* Mg2Sc2Pd5Pt7 [I-42m, #121]: MACE-MPA-0 (machine-learned potential) volume 16.0 Å³ per atom
* ordered YAuSi0.75Ge0.25 [Cm, #8]: DFT-r2SCAN volume 20.7 Å³ per atom
* AuAlGeSe4 [C2, #5]: PET-MAD-S 1.6 (machine-learned potential) volume 24.9 Å³ per atom
* HfZr2S2Se4 [Cm, #8]: rVV10 volume 25.0 Å³ per atom
* Mo2C (dimolybdenum carbide) [R-3m, #166]: PET-OMat-S (machine-learned potential) volume 12.5 Å³ per atom
* HfTi3Pt6 [Amm2]: DFT-PBEsol volume 15.9 Å³ per atom
* brownmillerite-type dicalcium aluminate: MACE-MPA-0+D3(BJ) (machine-learned potential) volume 11.4 Å³ per atom
* MgPb2SSe2 [Imm2, #44]: DFT-r2SCAN volume 25.6 Å³ per atom
* CsMgTlF4 [I4mm]: DFT-PBEsol volume 17.5 Å³ per atom
* V3Mo2Ru [P4/mmm]: DFT-PBEsol volume 13.7 Å³ per atom
* Ba4Pd2Au [R-3m, #166]: DFT-PBEsol volume 32.5 Å³ per atom
* Mg2GeS2Te [Cm, #8]: DFT-r2SCAN volume 21.2 Å³ per atom
* AgAl [P6_3/m, #176]: PET-OMAD-S (machine-learned potential) volume 17.6 Å³ per atom [experimental value: AgAl (R-3m): volume 17.18 Å³/atom (diffraction)]
* LaFe2C2 [Fddd, #70]: PET-OMat-S (machine-learned potential) volume 12.0 Å³ per atom
* BaPdTe [Fdd2]: MACE-MPA-0 (machine-learned potential) volume 30.5 Å³ per atom
* Sb2SeTe2 [C2/m, #12]: rev-vdW-DF2 volume 31.0 Å³ per atom [experimental value: Sb2SeTe2 (R-3m): volume 30.32 Å³/atom (302 K, diffraction)]